DFT results

Formula  Symmetry  System  experiment  Theory  Remark  Result
scheelite calcium wolframate  -  (001) surface, 5.8 Å thick  -  GGA-PBE  -  electron affinity (EA) 3.3 eV
2H-germanium  -  (10-11) surface, 7.8 Å layer with hydrogen surface passivation  -  DFT-LDA  -  electron affinity (EA) 3.4 eV
ordered Sn0.25Ge0.25Si0.5O2  #1  -  -  PBE+D3(BJ)  -  formation energy from the elements -2.0 eV per atom
HgNb4SnTa2  #6  -  -  GGA-PBE  -  formation energy from the elements 0.0 eV per atom
Al3As3Ga2InP3  #1  -  -  GFN1-xTB (tight binding)  -  atomic volume 23 Å3/atom
ordered Si0.5Ge2.5N4  #9  neutral Si-on-Ge antisite (site 1 of 5), 28-atom supercell  -  GGA-PBEsol  -  mean outward displacement of first-shell atoms from the defect site -0.083 Å; largest host-atom relaxation distance 0.106 Å
InP2Tl  #160  (11-20) surface, 10.7 Å thick  -  SevenNet-l3i5 (machine-learned potential)  -  specific surface energy 0.4 J/m^2
C5Si3V2  #156  neutral vacancy on the Si sublattice (site 2 of 3), 40-atom supercell, referenced to the pure elements  -  GGA-PBE  -  E_form 5.8 eV
Al2Ir  P4/mmm  Ni substituting for Ir, 1 in 8  -  GGA-PBE  -  density of electronic states g(E) within roughly 0.4 eV on either side of the Fermi level 0.349 states/eV per atom
CoNi3Si8  Pmmm  neutral Ni interstitial, 24-atom cell  -  GGA-PBEsol  -  density of electronic states g(E) within roughly 0.4 eV on either side of the Fermi level 0.240 states/eV per atom
Ga3SeTe2  #8  two-dimensional structure, 1L nanosheet  -  PBE+D3(BJ)  -  ionization energy 5.1 eV
ordered Sn0.5Ge0.5Se  #26  two-dimensional structure, 2-layer-thick film  -  DFT-LDA  -  calculated direct gap E_g,dir 0.894 eV
alpha-cristobalite GeO2  P41212  (001) surface, 7.3 Å film  -  HSE06@PBE  -  electron affinity (EA) 5.6 eV
B1 zirconium(IV) carbide  -  -  volume = 12.98 Å³/atom (298 K, diffraction)  GGA-PBEsol  -  atomic volume 13 Å3/atom
As2Ga3P  #156  Se incorporated on the P sublattice, 1/4 substitution  -  r²SCAN  doubtful: it includes the strain energy of another functional's geometry  substitution energy 0.6 eV
cubic palladium diselenide  -  -  PdSe2 (Pbca): volume = 21.20 Å³/atom (diffraction)  GGA-PBE  -  atomic volume 21 Å3/atom
GeHfTe4  #36  (110) surface, 11.5 Å thick  -  HSE06@PBE  -  electron affinity (EA) 3.9 eV
SrPbNiWO6  F-43m  -  -  r²SCAN  doubtful: the cell and its end members may not have kept one structure  mixing energy relative to Pb2NiWO6 and Sr2NiWO6 in the Fm-3m structure -0.725 meV per atom
ordered CdTe0.5Se0.5  #115  neutral vacancy on the Te sublattice, 32-atom supercell, referenced to the pure elements  -  GGA-PBE  -  E_form 2.2 eV
Na6Sn2Zn  #12  -  volume = 28.26 Å³/atom (293 K, diffraction)  GGA-PBE  -  atomic volume 29 Å3/atom
Cd2HgS2Te  P3m1  (11-20) surface, 8.6 Å film  -  HSEsol  -  calculated direct gap E_g,dir 1.933 eV
GeN4Si2  #11  (010) surface, 4.4 Å thick  -  PET-OMAD-S (machine-learned potential)  -  specific surface energy 2.7 J/m^2
ordered In0.5Al0.5N  #156  (11-20) surface, 9.9 Å thick  -  GGA-PBEsol  -  average nearest-neighbor distance 1.925 Å; film thickness t from the outermost nuclear positions 8.696 Å; minimum nearest-neighbour distance 1.816 Å
Hf2O12Si2SnZr  #5  -  -  DFT-LDA  -  formation energy from the elements -3.0 eV per atom
Bi2MnSe2Te2  -  two-dimensional structure  -  GGA-PBE  -  ionization energy 5.1 eV
rutile TiO2  P42/mnm  Ta substituting for Ti, 1 in 8  -  GGA-PBE  doubtful  net spin magnetization integrated over the cell 0.004 μ_B; highest spin moment of any atom 0.001 μ_B
molybdenum diphosphide (MoP2)  #12  -  -  PET-OMAD-S (machine-learned potential)  -  Hill-averaged shear modulus G_H 105.5 GPa; polycrystalline Young's modulus (Hill) 264.5 GPa; Poisson's ratio (Voigt–Reuss–Hill average) 0.254; longitudinal sound velocity v_l (polycrystalline) 7.239 km s⁻¹; transverse sound velocity v_t of the polycrystalline aggregate 4.157 km s⁻¹; Debye temperature from elastic wave velocities 566.0 K
Ge4SiSn  #156  neutral Sn-on-Si antisite, 54-atom supercell, referenced to the pure elements  -  GGA-PBE  -  E_form -0.1 eV
C2SiTa  #186  (11-20) surface, 4.8 Å thick  -  GGA-PBE  -  workfunction 4.0 eV
monoclinic disodium carbonate  -  B incorporated on the C sublattice, 1/8 substitution  -  GGA-PBE  -  unit-cell parameter a 8.980 Å; unit-cell parameter b 5.352 Å; unit-cell parameter c 6.158 Å; mean dopant-site bond length (CN = 3) 1.368 Å; volumetric strain based on volume per atom 0.546 %
L12 Pt3Zn  #221  (111) surface, 6.7 Å thick  -  DFT-LDA  -  average nearest-neighbor distance 2.684 Å; film thickness t from the outermost nuclear positions 4.540 Å; minimum nearest-neighbour distance 2.671 Å
ordered In0.5Al0.5Sb  #160  (11-20) surface, 6.7 Å thick  -  r²SCAN  doubtful: it includes the strain energy of another functional's geometry  specific surface energy 0.6 J/m^2